Calculated properties

At the HSE06 level, SnZr4PN2 (P-6m2) shows a formation enthalpy of -1.41 eV atom⁻¹.
According to MACE-MPA-0 (machine-learned potential), Ir2Ta (P2/m) has a V/N of 15.4 Å³/atom.
At the SevenNet-l3i5 (machine-learned potential) level, Li2SrGeS2Se2 (C2) shows a V/N of 23.2 Å³/atom.
According to WC, WTiHfN3 (I4mm) (remark: doubtful) has a DOS within ~0.2 eV of EF of 0.318 states/eV per atom.
At the HSE06 level, A15 IrNb3 (under biaxial strain of +0.5% in the (001) plane) (remark: without LO-TO splitting) shows a top zone-centre optical mode of 331 cm^-1.
According to mBEEF, PtPdK4H4 (Cmmm) has an electron band mass of 0.39 m_e.
According to r2SCAN+D4, CsBaN3O6 (R3) (on the lattice of CsCaN3O6) has a frequency of the lowest Γ-point optical mode (negative values denote imaginary frequencies) of 53.96 cm^-1, a mean clamped-ion dielectric constant of 2.843, a static refractive index n(0) averaged over directions of 1.686 and a double refraction (ne − no) of 0.072.
At the GGA-PBEsol level, Pd5Au (P4/mmm) (remark: doubtful) shows a DOS within ~0.2 eV of EF of 1.731 states/eV per atom.
According to r²SCAN, Au2CrO2 (P-3m1) has a spin polarization around the Fermi energy of 85.66 % and a largest atomic spin magnetic moment of 2.414 Bohr magnetons.
At the HSE06 level, ScAl2CNO (R-3m) (-3% uniaxial strain along [11-20]) shows a calculated bandgap energy of 0.75 eV.
According to PET-OMAD-S+D3(BJ) (machine-learned potential), HgNa2Br4 (Cmmm) has a Voigt–Reuss–Hill shear modulus of 9.39 GPa, an aggregate Young's modulus Y (VRH) of 23.68 GPa, a ν (Hill average) of 0.261, a vL (polycrystal) of 2.413 km/s, a transverse acoustic velocity vT in polycrystalline form of 1.373 km/s and a Debye characteristic temperature from elastic data of 151.6 K.
According to LDA, IrCoSi4 (R-3m) has a DOS within ~0.2 eV of EF of 0.335 states/eV per atom.
According to LAK, Nb4AsP3 (Pmm2) has a DOS within ~0.2 eV of EF of 0.112 states/eV per atom.
According to AM05, FeCo2Pd (P4mm) has a calculated bandgap energy of 0.00 eV.
According to TM, Zn2BeCdS4 (P3m1) (remark: doubtful: the cell isn't fully relaxed) has a hole effective mass (harmonic mean over directions) of 0.603 m_e.
At the r²SCAN level, Ga3InP2Sb2 (P-4m2) (remark: without LO-TO splitting) shows a top zone-centre optical mode of 328 cm^-1.
At the r2SCAN+D3(BJ)-ATM level, Zn3CaBa2O3S3 (R3) shows a mean clamped-ion dielectric constant of 4.633, a static refractive index n(0) averaged over directions of 2.152 and a double refraction (ne − no) of -0.210.
According to r²SCAN, Y4GaInN6 (Cm) has a formation enthalpy of -1.24 eV atom⁻¹.
According to GGA-PBEsol, AlBP2 (P-4m2) (at 8 GPa) has a frequency of the lowest Γ-point optical mode (negative values denote imaginary frequencies) of 159.1 cm^-1.
At the v2-sregTM level, Al5GaSbAs5 (P3m1) shows a hole effective mass (harmonic mean over directions) of 0.299 m_e.
According to LDA, CdCuCsSe2 (Cmme) (remark: doubtful) has a hole effective mass (harmonic mean over directions) of 1.042 m_e.
Experiment gives Cu2MgSiSe4 (Pmn21) a volume of 21.98 Å³/atom (293 K, diffraction). At the HSE06 level, Cu2MgSiSe4 (I-42m) shows a V/N of 22.2 Å³/atom.
At the LDA level, Y2H2SOSe2 (Pm) shows a hole effective mass (harmonic mean over directions) of 0.731 m_e.
According to r²SCAN, AlGaP2 (Pmm2) (remark: without LO-TO splitting) has a top zone-centre optical mode of 457 cm^-1.